Calculated properties

AgCs2Cl in Cmcm, no. 63, (001) facet, 19.5 Å film | r2SCAN | mean distance to the nearest neighbour 3.284 Å | distance between the film's outermost nuclei 17.79 Å | shortest distance between two atoms 2.836 Å
FeCuIr4Al8 in Pmmm | r2SCAN | density 9.042 g/cm³ | mean distance to the nearest neighbour 2.513 Å | lattice constant a 5.828 Å | lattice constant b 5.873 Å | lattice constant c 5.924 Å | mean distance from Fe to its 8 nearest neighbours 2.489 Å
NbTa4CN4 in P3m1, no. 156, neutral antisite Ta on the Nb sublattice (Ta(Nb)), 40-atom cell, from the pure elements | OFR2 (remark: doubtful: it includes the strain energy of another functional's geometry) | formation energy 0.0 eV
copper palladium nitride in Pm-3m, no. 221, Pb dopant on a Pd site (Pb(Pd)), 1 in 8 | LDA | density of states within about 0.4 eV of the Fermi level 0.205 states/eV per atom
Ca3SiO4Br2 in P-1 | MACE-MPA-0 (machine-learned potential) | bulk modulus 37 GPa
dicalcium cuprate in Immm, no. 71, (100) facet, 4.8 Å film | PBEsol | work function 3.5 eV
Pt8Ta in I4/mmm, no. 139, (001) facet, 3.9 Å film | HISS | density of states within about 0.2 eV of the Fermi level 0.452 states/eV per atom
AgSr4 in I4/m, no. 87, (001) facet, 8.1 Å film | r2SCAN | surface energy 0.5 J/m2
MgSr3O in Pm-3m, no. 221 | LDA | density of states within about 0.4 eV of the Fermi level 0.690 states/eV per atom
ordered Zr0.5Ti0.5Pd in P4/mmm, no. 123, (110) facet, 13.0 Å film | HSE06 | density of states within about 0.2 eV of the Fermi level 0.700 states/eV per atom
europium vanadate, slab model of the (001) surface, about 11 Å thick | r2SCAN | ionization potential 7.3 eV
GaZn2AgSe4 in Pm, no. 6, Sn dopant on a Ga site (Sn(Ga)), 1 in 4 | r2SCAN | calculated widest gap near the Fermi level 0.577 eV | calculated gap between filled and empty levels 0.000 eV
Ru2Ag3LiO6 in C2/m, no. 12 | r2SCAN | density of states within about 0.4 eV of the Fermi level 0.223 states/eV per atom | spin polarisation near the Fermi level -98.86 % | largest spin moment on one atom 1.318 μB
Mo2WSe6 in Cm, no. 8, 2D sheet, 1 layer | r2SCAN+D3(BJ) | formation energy -0.6 eV/atom
CdSnPAs in I212121 | LDA (remark: doubtful: it includes the strain energy of another functional's geometry) | formation energy -0.1 eV/atom
BiSc2La2Sb in I4mm, no. 107, (100) facet, 6.8 Å film | AM05 | work function 2.5 eV
copper metasilicate in Pmma, no. 51 | r2SCANh (remark: not the ground state; doubtful) | calculated widest gap near the Fermi level 2.886 eV [experiment: CuSiO3 (dehydrated dioptase, R-3): band gap 3.52 eV (powder, 300 K, UV-VIS reflectance)]
ordered Hf0.5Zr0.5O2 in Pc, no. 7, (010) facet, 15.1 Å film | PBEsol | mean distance to the nearest neighbour 2.058 Å | distance between the film's outermost nuclei 14.29 Å | shortest distance between two atoms 1.959 Å
ZnAu4Ge in Fddd, no. 70, (010) facet, 11.3 Å film | HSE06 (remark: doubtful: it includes the strain energy of another functional's geometry) | surface energy 0.8 J/m2
PdY2Ge2 in P4/mbm, no. 127 | PET-MAD-S 1.6 (machine-learned potential) | lowest optical phonon at the zone centre (negative if imaginary) -49.07 cm⁻¹
W2Si in Fddd, (010) surface, 6.3 Å film | r2SCAN | density of states within about 0.2 eV of the Fermi level 0.714 states/eV per atom
Al4FeV3Mn8 in Pm-3m, no. 221 | PET-OMat-S (machine-learned potential) | formation energy -0.3 eV/atom
Bi2GaZr3Hf3 in P-62m, no. 189, (10-10) facet, 19.7 Å film | r2SCAN+rVV10+SOC (remark: doubtful: it includes the strain energy of another functional's geometry) | surface energy 1.7 J/m2
ordered InP0.25As0.5Sb0.25 in P-4m2, no. 115 | rev-vdW-DF2 | calculated gap between filled and empty levels 0.000 eV
Sn4AgCo2 in R-3m, no. 166 | HISS | density of states within about 0.2 eV of the Fermi level 0.364 states/eV per atom
NiWSi in Pnma, no. 62, (001) facet, 6.9 Å film | r2SCAN | mean distance to the nearest neighbour 2.338 Å | distance between the film's outermost nuclei 5.787 Å | shortest distance between two atoms 2.241 Å
AgLaO in P4/nmm, no. 129, (100) facet, 12.0 Å film | HISS+SOC (remark: doubtful) | work function 2.2 eV
InGa2AlSe4 in P3m1, Hg substituting for Al (next to 1 In and 3 Se), 1 in 6 | HSE06+D3(BJ) (remark: doubtful: it includes the strain energy of another functional's geometry) | substitution energy 1.6 eV
ordered InP0.5Sb0.5 in I-42d, no. 122, (110) facet, 4.4 Å film | r2SCAN+D3(BJ) | electron affinity 3.5 eV
InCu2AuS4 in I-42m, no. 121 | PBEsol+DMFT | largest lasting moment of a d shell in the paramagnet 0.023 μB | largest instantaneous moment of a d shell 0.420 μB
ordered In0.875Ga0.125Se in P3m1, no. 156, neutral Ga interstitial (Ga(i)), 48-atom cell, from the pure elements | rVV10 | formation energy 1.0 eV
Nb5Ba2O9 in P4/mmm, no. 123, Cd dopant on a Nb site (Cd(Nb)) (5-fold site), 1 in 10 | HSE06 | density of states within about 0.4 eV of the Fermi level 0.145 states/eV per atom